Experimentally, GdPt2 (Fd-3m) has a formation enthalpy of -299.9 kJ/mol (powder, direct synthesis calorimetry).
Q: What does revPBE+D3 give for GdPt2 (Fd-3m)?
A: The E_form is -1.1 eV/atom.

Task: estimate the r2SCAN+D3 result for AsKSe2 (Cc).
Answer: lattice constant a 7.720 Å, lattice parameter b 10.449 Å, c lattice constant 12.670 Å and β 108.80 deg